{"formula": "Hg2BeTe3", "sg": "Cmc21", "xc": "HSE06", "theoretical minimum direct energy gap [eV]": 1.19, "crystallographic density Dx [g/cc]": 7.28, "energy above the convex hull of competing phases [meV atom⁻¹]": 22}
{"formula": "Bi3B5O12", "sg": "Pnma, orthorhombic", "xc": "HSE06+D3", "theoretical minimum direct energy gap [eV]": 5.00, "theoretical E_gap with SO coupling [eV]": 4.37, "crystallographic density Dx [g/cc]": 6.28, "energy above the convex hull of competing phases [meV atom⁻¹]": 18}
{"formula": "Zn3Ta2O8", "sg": "C2/c", "xc": "r²SCAN", "theoretical minimum direct energy gap [eV]": 4.26, "lab value": "band gap = 4.5 eV (powder, UV-Vis diffuse reflectance)"}
{"formula": "LiAl(CN2)2", "sg": "Pbcn, orthorhombic", "xc": "HSE06", "theoretical minimum direct energy gap [eV]": 4.84}
{"formula": "Mg2ZnS3", "sg": "Cc", "xc": "HSE06", "theoretical minimum direct energy gap [eV]": 4.10}
{"formula": "Zn(OH)Cl", "sg": "P6_3mc, hexagonal", "xc": "HSE06+D3", "theoretical minimum direct energy gap [eV]": 4.45, "crystallographic density Dx [g/cc]": 3.98, "energy above the convex hull of competing phases [meV atom⁻¹]": 29}
{"formula": "Rb4CdBr6", "sg": "R-3c, rhombohedral", "xc": "HSE06", "theoretical minimum direct energy gap [eV]": 4.52, "theoretical E_gap with SO coupling [eV]": 4.38}
{"formula": "B-type Ho2O3", "xc": "HSE06", "remark": "4f levels left out", "theoretical minimum direct energy gap [eV]": 5.86, "theoretical E_gap with SO coupling [eV]": 5.62, "lab value": "Ho2O3 (Ia-3): band gap = 5.3 eV, band gap = 5.42 eV"}
{"formula": "Zr3TiO8", "sg": "I-42m", "xc": "HSE06", "theoretical minimum direct energy gap [eV]": 5.22, "theoretical E_gap with SO coupling [eV]": 5.12}
{"formula": "Lu6WO12", "sg": "R-3", "xc": "r²SCAN", "theoretical minimum direct energy gap [eV]": 3.13}
{"formula": "spinel ZnSc2O4", "xc": "HSE06", "theoretical minimum direct energy gap [eV]": 4.90}
{"formula": "Ga4GeSb2Te", "sg": "I-4, tetragonal", "xc": "HSE06", "theoretical minimum direct energy gap [eV]": 0.89}